DFT results

PBE+U gives neutral Cu in an interstitial position (Cu_i) in alpha-cristobalite silica (space group P4_12_12) (supercell of 24 atoms) a cell spin magnetic moment of 0.926 μ_B and a maximum atom-resolved spin moment of 0.214 μ_B.
DFT-LDA gives monoclinic ZnMg2O3(100) surface (space group P2_1/m) (film 15.3 angstroms in thickness) a γ_surf of 3.01 J/m2.
DFT (PBEsol) predicts that Ga4Al3BN4As4 (space group P3m1) has a N(E) within ~0.4 eV of EF of 0.124 states/eV per atom.
DFT (PBE) gives tetragonal MoGeSi(100) surface (space group I4mm) (film 8.2 angstroms in thickness) an E_vac − EF of 4.71 eV.
DFT (PBEsol) gives chalcopyrite magnesium silicon arsenide an a of 5.935 Å, a unit-cell parameter c of 10.62 Å, a density of 3.591 g/cm3, an average nearest-neighbour interatomic distance of 2.425 Å and a minimum atomic pair distance r_min of 2.361 Å. As measured, it has a = 5.908, c = 10.6 Å.
GFN1-xTB (tight binding) gives hexagonal tungsten sulfoselenide (space group P-6m2) a calculated largest spacing between adjacent energy levels near the Fermi level of 1.259 eV and a calculated HOMO-LUMO energy gap ΔEHL of 1.259 eV. In experiments on WSeS (P3m1), the optical gap is 1.84 eV (film, 1 layer, photoluminescence band centre).
DFT (PBE) gives the (100) surface of Sc2GaAl3N6 (space group C2/m) (9.1 Å film) a γ_surf of 2.26 J/m2.
DFT-LDA predicts that monoclinic W2NbSiGe5(010) surface (space group Cm) (film 9.3 angstroms in thickness) (remark: doubtful: it includes the strain energy of another functional's geometry) has a γ_surf of 2.11 J/m2.
HSE06 hybrid DFT predicts that a free-standing 2D crystal of WSnS4 (remark: doubtful: this k-mesh is coarse for a metal) has an E_vac − EF of 6.07 eV.
HSE06@PBE gives a (10-10) surface slab of cadmium telluride (thickness ≈ 12 Å, Se substituted for the outermost Te) a calculated energy band gap of 1.86 eV.
LAK predicts that tetragonal lanthanum copper oxyselenide(100) surface (space group P4/nmm) (film 6.0 angstroms in thickness) has a calculated energy band gap of 1.14 eV. Experiment gives bulk LaCuOSe (P4/nmm) a band gap of 2.82 eV.
r2SCAN+D3(BJ) gives Te substituting for Se (site 2 of 5) in Hf2Sn2S3Se5 (space group Pm) (1 in 10) an a of 6.592 Å, a unit-cell edge length b of 3.723 Å, a unit-cell parameter c of 12.39 Å, a ⟨dNN⟩ (dopant site, 3-fold coordination) of 2.885 Å and a change in cell volume per atom of 2.041 %.
PET-OMat-S (machine-learned potential) predicts that rhombohedral In2Sc2YN5 (space group R3m) has a B0 of 170 GPa.
vdW-DF-C09 predicts that tetragonal Mo2Ti2CN(100) surface (space group I-4m2) (film 8.4 angstroms in thickness) has an E_vac − EF of 3.60 eV.
DFT (PBEsol) predicts that the (110) surface of Cs2NiO2 (space group I4/mmm) (12.3 Å film) has a conduction band minimum below the vacuum level of 2.70 eV.
DFT (PBE) gives a Sc substitutional on Al (Sc_Al) (site 3 of 6) in trigonal Al3N2P (space group P3m1) (substitution level 1/18) a N(E) within ~0.4 eV of EF of 0.054 states/eV per atom.
r2SCAN meta-GGA gives the (11-20) surface of GeSi4C (space group P3m1) (3.6 Å film) a calculated energy band gap of 0.73 eV.
vdW-DF-C09 predicts that a vanadium substitutional on Zr in hexagonal ordered Hf0.5Zr0.5N (space group P-6m2) (substitution level 1/9) has a N(E) within ~0.4 eV of EF of 0.288 states/eV per atom.
DFT (PBE) predicts that rhombohedral AlBiScLaO6 (space group R3) has a cell volume per atom of 13.4 Å³ per atom.
DFT (PBEsol) gives PtIn2 (space group Fm-3m) an a of 6.373 Å. As measured, it has a = 6.353 Å (fluorite).
DFT-LDA gives monoclinic In2Ni3Sb2 (space group C2/m) (remark: doubtful: it includes the strain energy of another functional's geometry) an E_f of -0.13 eV/atom.
DFT (PBEsol) predicts that orthorhombic ordered Sn0.5Si0.25Ge0.25O2 (space group Imm2) has a harmonic average of the effective mass of holes over crystal directions of 1.361 m0, an arithmetic mean of the Voigt and Reuss shear moduli of 96.89 GPa, a Young's modulus (Voigt–Reuss–Hill average) of 251.7 GPa, a highest Γ-point phonon frequency of the simulation cell of 825.4 1/cm, a Poisson's ratio νH in the Hill approximation of 0.299 and a longitudinal acoustic velocity (polycrystalline average) of 7.390 km s⁻¹.
r2SCAN meta-GGA predicts that Heusler AlMn2V(110) surface (film 10.1 angstroms in thickness) (remark: doubtful) has a γ_surf of 1.94 J/m2.
rev-vdW-DF2 gives a free-standing 2D crystal of rhombohedral graphite (carbon) (space group R-3m) (layer count 3) an energy of cleavage of 0.43 J/m2.
DFT (PBEsol) predicts that an As substitutional on O (As_O) in rhombohedral lithium indium oxide (space group R-3m) (substitution level 1/14) has a substitution energy E_sub of 5.70 eV.
r2SCAN meta-GGA gives trigonal ordered Hg0.5Zn0.5Se0.5Te0.5(11-20) surface (space group P3m1) (film 6.5 angstroms in thickness) an E_vac − E_VBM of 5.74 eV.
DFT (PBE) predicts that C16 NiZr2 has an a of 6.507 Å and a unit-cell parameter c of 5.239 Å. Experimentally, it has a = 6.483, c = 5.267 Å (CuAl2 (C16) type, 298 K).
RPBE gives Ni substituting for W in W (space group Im-3m) (1 in 32) (remark: doubtful: it includes the strain energy of another functional's geometry) a substitution energy E_sub of 1.10 eV.
DFT (PBEsol) gives the (100) surface of Co2NiSi6 (space group Immm) (5.7 Å film) an E_vac − EF of 4.95 eV.
PET-MAD-S 1.6 (machine-learned potential) predicts that BaCd2CTe (space group P3m1) has an E_f of -0.10 eV/atom.
DFT (PBEsol) predicts that HfVNiSi2 (space group I-4m2) has an a of 3.737 Å, a unit-cell parameter c of 10.21 Å, a density of 8.016 g/cm3, an average nearest-neighbour interatomic distance of 2.430 Å and a minimum atomic pair distance r_min of 2.297 Å.
r2SCAN meta-GGA gives a vanadium substitutional on Ti in monoclinic TiGeO4 (space group C2/c) (substitution level 1/4) a cell spin magnetic moment of 1 μ_B and a maximum atom-resolved spin moment of 1.032 μ_B.